compound, symmetry, system, theory, remark, result, experiment
La3TiBi5, P63/mcm, -, vdW-DF2, -, density of states within about 0.4 eV of the Fermi level 0.521 states/eV per atom, -
Cd5ZnO6, "C2/m, no. 12", "Bi_Cd center (site 2 of 3), 20% Bi-doped", WC, -, calculated widest gap near the Fermi level 1.262 eV; calculated gap between filled and empty levels 0.000 eV, "Cd5ZnO6 (alloy, Fm-3m): band gap 1.09 eV (film, ARPES)"
In3AlAs2Sb2, P3m1, "(11-20) surface, 6.6 Å film", hybrid DFT (HSE06), -, calculated smallest direct gap 1.316 eV, -
Pt2NiAg, "R-3m, no. 166", "(11-20) slab, 6.8 Å thick film", HISS, "doubtful: the run may have ended in a false, metastable or unconverged electronic or spin state", work function 4.40 eV, -
TiS2, "P-3m1, no. 164", "Mg_Ti center, 1 in every 9 substituted", rVV10, -, lattice constant a 3.466 Å; lattice constant c 5.638 Å; mean distance from the doped site to its 6 nearest neighbours 2.548 Å; change in volume per atom 0.020 %, -
InAl5Te3Se3, "Cm, no. 8", -, optB88-vdW, doubtful: it includes the strain energy of another functional's geometry, formation energy -0.61 eV/atom, -
Mn3Si, "R-3m, no. 166", -, DFT (LDA), -, density of states within about 0.4 eV of the Fermi level 1.296 states/eV per atom; spin polarisation near the Fermi level 44.99 %; largest spin moment on one atom 1.583 μB, "Mn3Si (Heusler type, Fm-3m): ordered moment 2 μB (for Mn, Mn I site, approximate)"
CoRhF6, "R-3, no. 148", "(11-20) slab, 5.0 Å thick film", PBEsol+SOC, -, "density of states within about 0.2 eV of the Fermi level 0.685 states/eV per atom; largest spin moment on one atom 2.857 μB; largest orbital moment on one atom, in size 0.135 μB", -
Ba2Pt3Ga, Pmm2, "neutral Pt vacancy (next to 3 Pt), 24-atom cell", DFT (r2SCAN), -, density of states within about 0.4 eV of the Fermi level 0.430 states/eV per atom, -
NaBiTi2O6, "P4mm, no. 99", "Ge_Bi center, 1 in every 4 substituted", r2SCAN+rVV10, -, net spin moment of the cell 1 μB; largest spin moment on one atom 0.199 μB, -
HfAu5, Cmmm, -, DFT (PBEsol), -, elastic Debye temperature 180.8 K, -
Rh9Co2Zn, P4/mmm, "neutral Rh vacancy (site 1 of 4), 48-atom cell, from the pure elements", r2SCAN+rVV10, doubtful: it includes the strain energy of another functional's geometry, formation energy 1.82 eV, -
CaAlSi, I41md, "(110) surface, 13.4 Å film", MACE-MPA-0 (machine-learned potential), -, surface energy 0.79 J/m2, -
Ta5Fe, "P4/mmm, no. 123", "(110) slab, 4.5 Å thick film", DFT (r2SCAN), -, net magnetic moment 0.07 μB/atom, -
CsCl-type CoAl, -, "Mo_Co center, 1 in every 16 substituted", DFT (r2SCAN), -, lattice constant a 2.847 Å; mean distance from the doped site to its 8 nearest neighbours 2.517 Å; change in volume per atom 2.585 %, -
Ta2VO6, "C2/m, no. 12", -, PBEsol+SOC, -, "largest spin moment on one atom 2.572 μB; largest orbital moment on one atom, in size 0.074 μB", -